First-principles data

When tetragonal I2Li in #136 is calculated with r²SCAN+rVV10, the volume is 32.7 Å³/atom.
When monoclinic GaRbSe2 in #5 is calculated with r2SCAN, the volume is 30.4 Å³/atom.
When tetragonal GeLaTi in #129 is calculated with r2SCAN, the volume is 23.9 Å³/atom.
We ran r2SCAN on rhombohedral NaNb3O12Sr4 in #148 and found that its volume is 13.4 Å³/atom.
We ran r²SCAN+D4 on orthorhombic tungsten(V) oxytrichloride (WOCl3) in #44 and found that its volume is 22.8 Å³/atom.
We ran r2SCAN on orthorhombic niobium dioxide fluoride (NbO2F) in #28 and found that its volume is 15.1 Å³/atom.
When triclinic Al3As5GaIn in #1 is calculated with r²SCAN+rVV10, the volume is 23.6 Å³/atom.
We ran r2SCAN on LiAlTe2 in I-42d and found that its volume is 30.2 Å³/atom.
We ran r2SCAN on orthorhombic CaH5NiY in #40 and found that its volume is 10.2 Å³/atom.
We ran r2SCAN on rhombohedral CsHgNi3S2 in #166 and found that its volume is 23.9 Å³/atom.
When tetragonal BrF2IRa2 in #129 is calculated with r2SCAN, the volume is 29.6 Å³/atom.
We ran r2SCAN on monoclinic F2O3ScTa in #7 and found that its volume is 13.0 Å³/atom.
We ran HSE06 on Hg2GeO4 in Fddd and found that its volume is 15.8 Å³/atom. In experiments on it, the volume is 14.35 Å³/atom (diffraction).
When orthorhombic Cu2HfTe4Tl2 in #21 is calculated with r²SCAN+rVV10, the volume is 29.0 Å³/atom.
When triclinic NScSe5Ta2 in #2 is calculated with r²SCAN+rVV10, the volume is 22.6 Å³/atom.
When trigonal AsBCaO5 in #144 is calculated with r2SCAN, the volume is 11.5 Å³/atom.
We ran r2SCAN on K2SrSb2O7 in C2/c and found that its volume is 17.0 Å³/atom.
When rhombohedral Bi2Cs4Na in #166 is calculated with r²SCAN+rVV10, the volume is 49.6 Å³/atom.
We ran PBEsol on cubic MgSrTl2 in #225 and found that its volume is 27.4 Å³/atom.
We ran r2SCAN on hexagonal ClCu2Sr2 in #187 and found that its volume is 26.0 Å³/atom.
When trigonal NaNb3S6 in #162 is calculated with r2SCAN, the volume is 20.8 Å³/atom.
We ran r2SCAN on Rb2AgI3 in P-62m and found that its volume is 48.8 Å³/atom. When Rb2AgI3 (Pnma) is measured, the volume is 41.90 Å³/atom (diffraction).
When tetragonal ErMg2Yb in #123 is calculated with r2SCAN, the volume is 27.4 Å³/atom.
When orthorhombic I2SSc2Se in #25 is calculated with vdW-DF-cx, the volume is 29.4 Å³/atom.